We ran SG4 on BaMgSe2 (P63/mmc) and found that its calculated energy band gap is 1.63 eV.

Experimentally, Ba2Cl6Mg (phase not stated) has a refractive index of 1.718 (at 589 nm, least principal value). We ran DFT (LDA) on Ba2Cl6Mg (P-62m) and found that its mean high-frequency relative permittivity is 3.595, its n∞ (orientational average) is 1.896 and its linear birefringence (e-ray index minus o-ray index) is -0.031.

As measured, unstrained CaF2 (Fm-3m) has a volume of 13.59 Å³/atom (298 K, diffraction). We ran DFT (LDA) on CaF2 (Fm-3m) (-1.5% uniaxial strain along [111]) and found that its atomic volume is 12.6 Å^3/atom.

We ran SOGGA11 on In2N5Sc2Y (I4/mmm) and found that its directional harmonic mean hole mass ⟨1/mh*⟩⁻¹ is 0.376 m0.

When SrBiPO6 (P312) is calculated with DFT-r2SCAN (remark: without LO-TO splitting), the highest phonon wavenumber at q = 0 (without LO–TO splitting) is 717 cm-1.

We ran r²SCAN+rVV10 on AuCrS2 (R-3m) (-2% biaxial strain in the (10-10) plane) and found that its magnetic moment is 0.00 μ_B/atom.

We ran DFT-r2SCAN on BaBiCaF (P4/nmm) and found that its atomic volume is 30.6 Å^3/atom.

We ran DFT-r2SCAN on CaP3 (C2/m) (remark: without LO-TO splitting) and found that its highest phonon wavenumber at q = 0 (without LO–TO splitting) is 459 cm-1.